Computed values

According to r2SCAN, LuBiMg2O6 in R3 has an incompressibility of 137 GPa. At the r2SCAN level, Ba6Sr4V6O25 in P3 shows an incompressibility of 58 GPa. Experiment gives La2CuO4 (Cmce) a bulk modulus of 150 GPa (orthorhombic, powder, energy-dispersive synchrotron X-ray diffraction). According to r2SCAN, low-temperature orthorhombic La2CuO4 has an incompressibility of 135 GPa. According to r2SCAN, Ba2V2Te2O11 in P21/m has an incompressibility of 46 GPa. According to r2SCAN, Sr3Mg4ON4 in R-3m has an incompressibility of 100 GPa. According to r2SCAN+rVV10, YZrBi in I4/mmm has an incompressibility of 80 GPa. At the r2SCAN level, Rb2CdO2 in C2/c shows an incompressibility of 41 GPa. According to r2SCAN, SrRhAl2 in Cmcm has an incompressibility of 60 GPa. According to r2SCAN+U, Na3MoO5 in P42/ncm has an incompressibility of 43 GPa. At the r2SCAN level, BaCu13 in Fm-3c shows an incompressibility of 111 GPa. At the r2SCAN level, Sc7PtSb3Te3 in R3 shows an incompressibility of 66 GPa. When Li2IrO3 (C2/m) is measured, the bulk modulus is 106 GPa (single crystal, synchrotron single-crystal XRD to 3.8 GPa). At the r2SCAN level, α-Li2IrO3 in C2/m shows an incompressibility of 134 GPa.